Task: estimate the PBEsol result for ScInO<sub>3</sub> (R3c, rhombohedral) (at 3 GPa).
Answer: static dielectric constant κ 15.8

Q: What does WC give for LiOsCa2O6 (Fm-3m)?
A: The formation enthalpy is -2.17 eV atom⁻¹.

Q: What does PBEsol give for TaW<sub>2</sub> (I4/mmm, tetragonal)?
A: The min. optical phonon freq. at Γ (imag. as negative) is 162.6 cm-1.

Task: estimate the PBE result for Zn<sub>4</sub>SSe<sub>2</sub>Te (Ama2, orthorhombic).
Answer: calculated band gap 1.07 eV

Task: estimate the PBEsol result for wurtzite MgS (+0.8% equibiaxial strain in (0001)).
Answer: min. optical phonon freq. at Γ (imag. as negative) 88.16 cm-1, ⟨ε<sub>∞</sub>⟩ 4.117, n<sub>∞</sub> (orientational average) 2.029 and signed birefringence (n<sub>ε</sub> − n<sub>ω</sub>) 0.029
Measurements on unstrained MgS (Fm-3m) find a refractive index of 2.271 (at 589 nm, 298 K). Measurements on unstrained MgS (rock salt, Fm-3m) find an electronic permittivity of 5.1.

Task: estimate the PET-OMat-S (machine-learned potential) result for V<sub>3</sub>Co<sub>4</sub>NiSi<sub>4</sub> (Pm, monoclinic) (biaxially strained by -2.4% in the (001) plane, cell otherwise fixed).
Answer: E<sub>strained</sub> − E<sub>unstrained</sub> 19.47 meV atom⁻¹ and mean in-plane stress σ<sub>∥</sub> (positive = tensile) -11.59 GPa

Q: What does vdW-DF-cx give for TiSn<sub>3</sub>O<sub>8</sub> (I-42m, tetragonal)?
A: The average electron effective mass is 0.32 m₀.

Task: estimate the SevenNet-0 (machine-learned potential) result for NiSb<sub>3</sub> (Im-3, cubic).
Answer: longitudinal wave velocity of the polycrystalline aggregate 3.675 km/s, polycrystalline transverse sound velocity 1.481 km/s and elastic-constant Debye temperature T<sub>D</sub> 171.8 K

Q: What does PET-OMAD-S (machine-learned potential) give for TaNb5P6 (Pmm2)?
A: The formation enthalpy is -1.08 eV atom⁻¹.

Q: What does MACE-MPA-0 (machine-learned potential) give for Pb<sub>2</sub>TiZrO<sub>6</sub> (Amm2, orthorhombic) (remark: doubtful: it relaxed to a cell whose proportions differ from the given one's by over 8%)?
A: The V/N is 14.9 A^3/atom.

Q: What does PBE+U give for La3Mn5HfO14 (P321)?
A: The formation enthalpy is -2.76 eV atom⁻¹.

Q: What does PBE+D3 give for ordered InP<sub>0.5</sub>As<sub>0.5</sub> (P-4m2, tetragonal)?
A: The ΔE (vs. Pca21 phase) is -92.04 meV atom⁻¹.

Q: What does PBEsol give for RuVO4 (Cmmm)?
A: The unit cell dimension a is 6.520 Å, the unit-cell parameter b is 6.621 Å, the unit-cell parameter c is 2.749 Å, the mass per unit volume is 6.047 g/cm3, the avg. NN distance r<sub>NN</sub> is 1.901 Å and the shortest V nearest-neighbour distance is 1.887 Å.

Task: estimate the PBE result for KNbO<sub>3</sub> (P4mm, tetragonal) (-0.8% equibiaxial strain in (001)).
Answer: V/N 13.5 A^3/atom
When unstrained KNbO3 (P4mm) is measured, the volume is 12.98 Å³/atom (diffraction).

Q: What does PBEsol give for Hg<sub>8</sub>SeS<sub>4</sub>Te<sub>3</sub> (Cmm2, orthorhombic)?
A: The V/N is 25.4 A^3/atom.

Q: What does rVV10 give for Ga<sub>2</sub>AlB<sub>2</sub>N<sub>5</sub> (Imm2, orthorhombic) (-2.4% equibiaxial strain in (001))?
A: The distance from gallium to the furthest atom in its first coordination sphere is 1.932 Å and the ε<sub>zz</sub> (z normal to the (001) plane) is 1.705 %.

Task: estimate the PBEsol result for MgZnSc<sub>4</sub>O<sub>8</sub> (F-43m, cubic) (lattice parameters set to MgZnIn<sub>4</sub>O<sub>8</sub> values).
Answer: average electron effective mass 0.47 m₀

Task: estimate the rVV10 result for GeBi<sub>3</sub>SbSe<sub>7</sub> (P3m1, trigonal).
Answer: V/N 28.6 A^3/atom

Task: estimate the PBE result for Y<sub>2</sub>Cl<sub>3</sub> (C2/m, monoclinic) (+1.2% equibiaxial strain in (001)).
Answer: calculated minimum vertical band gap 0.826 eV
When Y2Cl3 (C2/m) is measured, the optical gap is 1.14 eV (at room temperature, from optical reflectance, on a pressed powder).

Q: What does r2SCAN give for CsRbPtI<sub>6</sub> (F-43m, cubic)?
A: The calculated band gap is 0.54 eV.

Task: estimate the PBE+D3(BJ) result for ordered W<sub>0.5</sub>Mo<sub>0.5</sub>O<sub>2</sub> (P-6m2, hexagonal) (+2% equibiaxial strain in (0001)).
Answer: E<sub>strained</sub> − E<sub>unstrained</sub> 18.06 meV atom⁻¹ and mean in-plane stress σ<sub>∥</sub> (positive = tensile) 12.44 GPa

Task: estimate the PBEsol result for monoclinic LaNbO<sub>4</sub> (biaxially strained by +3% in the (001) plane, cell otherwise fixed).
Answer: calculated band gap 3.78 eV
When LaNbO4 (C2/c) is measured, the optical gap is 4.35 eV (from a fit that allows for excitons, at an unstated temperature, by diffuse reflectance, on a powder).

Task: estimate the rev-vdW-DF2 result for WReS<sub>4</sub> (P-6m2, hexagonal) (at 6 GPa).
Answer: ΔV/V -8.961 %

Task: estimate the PET-OMat-S (machine-learned potential) result for Sr<sub>3</sub>Ni<sub>2</sub>O<sub>5</sub> (Immm, orthorhombic).
Answer: Hill shear modulus 53.74 GPa and isotropic Young's modulus in the Voigt–Reuss–Hill (VRH) scheme 134.8 GPa

Task: estimate the PBE result for SnSi<sub>5</sub>C<sub>6</sub> (Cm, monoclinic) (-0.75% [001] uniaxial strain).
Answer: unit cell dimension a 16.56 Å, unit-cell parameter b 3.168 Å, unit-cell parameter c 5.171 Å, mass per unit volume 4.056 g/cm3, avg. NN distance r<sub>NN</sub> 1.905 Å and shortest C nearest-neighbour distance 1.834 Å

Task: estimate the LAK result for PdCo<sub>3</sub>GeSi<sub>3</sub> (Pm, monoclinic) (remark: doubtful: it includes the strain energy of another functional's geometry).
Answer: formation enthalpy -0.12 eV atom⁻¹

Q: What does PBEsol give for CoCuTe<sub>4</sub> (P2<sub>1</sub>/c, monoclinic) (+1.5% equibiaxial strain in (001))?
A: The distance from copper to the furthest atom in its first coordination sphere is 2.822 Å and the ε<sub>zz</sub> (z normal to the (001) plane) is -0.841 %.

Task: estimate the r2SCAN result for BiVO<sub>4</sub> (P-4m2, tetragonal).
Answer: DOS at E<sub>F</sub> 0.150 states/eV per atom

Q: What does revPBE give for layered LiNiO2 (R-3m) (+1.6% biaxial strain in the (0001) plane)?
A: The density of states within about 0.2 eV of the Fermi energy is 0.588 states/eV per atom, the avg. Fermi velocity v<sub>F</sub> is 1.562 10⁵ m/s, the spin polarization near E<sub>F</sub> is 100 % and the largest local magnetic moment (spin contribution) is 0.794 μB.

Task: estimate the GFN1-xTB (tight binding) result for Sn2SiGe3 (Imm2) (-0.5% biaxial strain in the (001) plane).
Answer: E<sub>strained</sub> − E<sub>unstrained</sub> 0.330 meV atom⁻¹ and mean in-plane stress σ<sub>∥</sub> (positive = tensile) -0.439 GPa

Q: What does PBE give for KLaTi<sub>2</sub>O<sub>6</sub> (Amm2, orthorhombic)?
A: The calculated band gap is 2.18 eV.

Q: What does r2SCAN give for Cd<sub>2</sub>Zn<sub>2</sub>SSe<sub>3</sub> (Pm, monoclinic)?
A: The unit cell dimension a is 6.789 Å, the unit-cell parameter b is 4.114 Å, the unit-cell parameter c is 7.128 Å, the mass per unit volume is 5.208 g/cm3, the avg. NN distance r<sub>NN</sub> is 2.450 Å and the β angle of the conventional unit cell is 90.02 degrees.